formula & symmetry & system & theory & remark & result & experiment \\
\hline
MgPtPd2 & P4/mmm & -2% biaxial strain in the (001) plane & HSE06 hybrid DFT & - & minimum optical phonon frequency ω$_{min}$ at the Γ point (imaginary modes negative) 126.5 cm-1 & - \\
RhPTe & P2$_1$3 & - & DSH & - & computed minimum direct band gap 1.530 eV & - \\
RhPt$_2$Cu & Pmmm & - & DFT-LDA & - & mean atomic volume 14 Å³ per atom & - \\
CsGaTe$_2$ & P4$_2$/m & - & DFT-LDA & - & aggregate compressional wave velocity V$_P$ 2.100 km/s; aggregate shear-wave velocity V$_S$ 1.026 km/s; Debye characteristic temperature from elastic data 94.95 K & - \\
Ca$_2$HfVN$_4$ & P2/m & - & MACE-MPA-0 (machine-learned potential) & without LO-TO splitting & highest phonon wavenumber at q = 0 (without LO–TO splitting) 657 cm-1 & - \\
Ba$_2$Bi$_3$ & Immm & - & HSE06 hybrid DFT & - & mean atomic volume 39 Å³ per atom & volume = 38.43 Å³/atom (293 K, diffraction) \\
SnC & P42/mnm & +0.5% uniaxial strain along [001] & rev-vdW-DF2 & - & computed bandgap 0.8 eV & - \\
SnZrI$_4$Cl$_2$ & P$\bar{1}$ & - & DFT-LDA & - & harmonic mean of the directional hole effective masses 0.630 m_e; max. Γ phonon freq. (computed cell) 279.7 cm-1 & - \\
Al$_5$P$_3$As$_2$ & Imm2 & external pressure of 1 GPa & r2SCAN meta-GGA & - & minimum optical phonon frequency ω$_{min}$ at the Γ point (imaginary modes negative) 85.90 cm-1; lattice thermal conductivity at 300 K, averaged over x, y and z 46.47 W/mK; orientation-averaged phonon thermal conductivity at 300 K for isotopically pure material 46.47 W/mK & - \\
BeCd$_3$S$_4$ & P$\bar{4}$3m & - & PET-OMat-S (machine-learned potential) & - & ΔH$_{mix}$ relative to CdS (F$\bar{4}$3m) and BeS (F$\bar{4}$3m) 52.23 meV atom⁻¹ & - \\
Cd$_5$PbS$_4$Se$_2$ & P3m1 & - & B3PW91 & - & computed bandgap 2.2 eV & - \\
LaFeGe$_3$ & I4mm & - & r2SCAN meta-GGA & - & minimum optical phonon frequency ω$_{min}$ at the Γ point (imaginary modes negative) 98.79 cm-1 & - \\